DFT results

Calculations on LuMn2 [Cmcm] with r²SCAN yield a volume per atom of 18.3 Å^3/atom.
With r2SCAN+rVV10, we obtain for Cs2C7N10 [P1] a computed band gap E$_g$ of 2.62 eV.
With r²SCAN, we obtain for grattarolaite (Fe3O3(PO4)) [R3m] a modulus of rigidity (G) of 54 GPa and a Young's modulus of 144 GPa.
Calculations on Rb2CrF6 [P-3m1] with r2SCAN+rVV10 yield a volume per atom of 15.1 Å^3/atom. When Rb2CrF6 (Fm-3m) is measured, the volume is 17.20 Å³/atom (diffraction).